Simulation summary

Formula; Space group; lab value; Theory; Calculated energy band gap [eV]
NbK2CsO4; I-42m; -; hybrid DFT (HSE06); 5.45
C20H14Cl2N2; P-1; -; hybrid DFT (HSE06); 4.49
AlCa; I4/mmm; -; DFT (r2SCAN); 0.00
C3H10NI; P21/m; -; hybrid DFT (HSE06); 5.78
WTl2RbCl8; P2/m; -; hybrid DFT (HSE06); 1.29
C14H9LaN2O10; P-1; -; hybrid DFT (HSE06); 3.40
TiBaSe3; Cmc21; TiBaSe3 (P31c): band gap = 0.2 eV (lowest absorption edge in polarised infrared transmission); r2SCAN+rVV10; 0.00
C10H7NS; P-1; -; hybrid DFT (HSE06); 4.04
Zr3Cu2Na2S8; C2/m; -; hybrid DFT (HSE06); 1.59
Rh7Y4As6; Im-3m; -; DFT (r2SCAN); 0.00
PtNiFe2; I-4m2; -; hybrid DFT (HSE06); 0.00
HgBr; I4/mmm; -; hybrid DFT (HSE06); 2.73
SnMn3O8; R-3m; -; hybrid DFT (HSE06); 3.58
Fe2NaRbCl8; C2/m; -; r2SCAN+U+rVV10; 2.76
AuInSn; P-1; -; hybrid DFT (HSE06); 0.00
OsPuMg2O8; Cmmm; -; hybrid DFT (HSE06); 1.27
BaNb2F11; Ibam; -; hybrid DFT (HSE06); 0.00
Au2PtLa5; Pbam; -; DFT (r2SCAN); 0.00
AlAsS3; C2/m; -; hybrid DFT (HSE06); 2.24
Cr5Ba5O14; C2/m; -; hybrid DFT (HSE06); 1.86
ScBeKTe3; Cmcm; -; hybrid DFT (HSE06); 1.59
C46H26Cl6; P-1; -; hybrid DFT (HSE06); 0.43
Na2RhCuH6; P-3m1; -; hybrid DFT (HSE06); 1.75
Tl2NaAsF6; Fm-3m; -; hybrid DFT (HSE06); 4.90
AuNiS2; P63/mmc; -; DFT (r2SCAN); 0.00
MnFe2(PO4)2·2H2O; P-1; -; hybrid DFT (HSE06); 4.04
PdBiAgSe3; P212121; -; hybrid DFT (HSE06); 1.04
C22H20N6O10Zn; P-1; -; hybrid DFT (HSE06); 2.89
PuHF; P4/nmm; -; hybrid DFT (HSE06); 0.00
Nb2O5; P21/m; Nb2O5 (phase not stated): band gap = 3.4 eV (n-type); hybrid DFT (HSE06); 4.09
PtMnCuS4; Imma; -; hybrid DFT (HSE06); 0.44
Pd3MgSr2As4; P-4m2; -; hybrid DFT (HSE06); 0.00